Simulation summary

Q: What does MACE-MPA-0 (machine-learned potential) give for a neutral phosphorus vacancy defect (site 6 of 6) in ordered Ta0.5Nb0.5P [Cm] (36-atom cell, from the pure elements)?
A: The formation energy is 3.37 eV.

Q: What does RPBE give for a neutral oxygen vacancy defect (next to 4 In) in In5CuO8 [F-43m] (28-atom cell)?
A: The DOS near E_F (about ±0.4 eV) is 0.258 states/eV per atom.

Task: estimate the DFT (PBE) result for the β-Ga2O3(100) surface (11.9 Å film).
Answer: VBM depth below vacuum 7.00 eV

Task: estimate the DFT (PBEsol) result for a thin (010)-oriented layer of HfO2 (about 8 Å thick).
Answer: length of lattice vector a 5.078 Å, cell length b 5.246 Å, avg. NN distance r_NN 2.001 Å and thickness excluding van der Waals radii 6.719 Å

Task: estimate the SCAN result for As substituting for Si (next to 3 Si and 1 Sn) in SnSi3 [R3m] (under +3% of biaxial strain in the (0001) plane ({111} on the underlying cubic axes), 1 in 21) (remark: doubtful: it includes the strain energy of another functional's geometry).
Answer: substitutional energy 0.21 eV

Q: What does DFT (PBE) give for nitrogen-site carbon (next to 4 Al and 2 Sc) in ordered Sc0.6Al0.4N [C2/m] (1 in 15) (remark: doubtful: the moment doesn't fit the electron count, so bands are partly filled on this k-mesh)?
A: The net spin magnetisation per cell is 0.778 μ_B and the largest local magnetic moment (spin contribution) is 0.323 μ_B.

Q: What does DFT (PBEsol) give for Sn substituting for Sb in YPtSb [F-43m] (1 in 8) (remark: doubtful: it includes the strain energy of another functional's geometry)?
A: The substitutional energy is 0.40 eV.

Q: What does r2SCAN+D3(BJ) give for bromine-site tellurium in CdI2-type MgBr2 [P-3m1] (under -0.5% of biaxial strain in the (0001) plane, 1 in 18) (remark: doubtful: it includes the strain energy of another functional's geometry)?
A: The substitutional energy is 3.52 eV.

Task: estimate the HSEsol result for the (11-20) surface of Al3PAs2 [P3m1] (4.0 Å film).
Answer: calculated VBM–CBM gap 2.76 eV

Q: What does HSE06 hybrid DFT give for Al8As3PSb4 [I-4m2]?
A: The calculated VBM–CBM gap is 1.35 eV.

Q: What does r2SCAN meta-GGA give for AuAg9In2 [P4/mmm]?
A: The length of lattice vector a is 4.192 Å and the c is 12.31 Å.

Task: estimate the DFT (PBE) result for the ZnPtCa2(010) surface [Amm2] (8.4 Å film).
Answer: electron work function 3.01 eV

When MoS2 (2H monolayer, P63/mmc) is measured, the ionisation energy is 6.02 eV (monolayer, UPS).
Q: What does HSE06@PBE give for a sheet of 3R-MoS2 [R3m] (2 layers) (remark: doubtful)?
A: The VBM depth below vacuum is 5.53 eV.

Measurements on SnO (P4/nmm) find a = 3.802, c = 4.836 Å (litharge type (B10), 299 K).
Task: estimate the r2SCAN+D3(BJ) result for α-SnO.
Answer: length of lattice vector a 3.799 Å and c 4.765 Å

Task: estimate the DFT (PBEsol) result for the CuNi(11-20) surface [P-6m2] (8.6 Å film).
Answer: magnetic moment per atom 0.19 Bohr magnetons per atom

Task: estimate the DFT-LDA result for a free-standing 2D crystal of ReMoSe4 [Cm] (2 layers).
Answer: electron work function 4.45 eV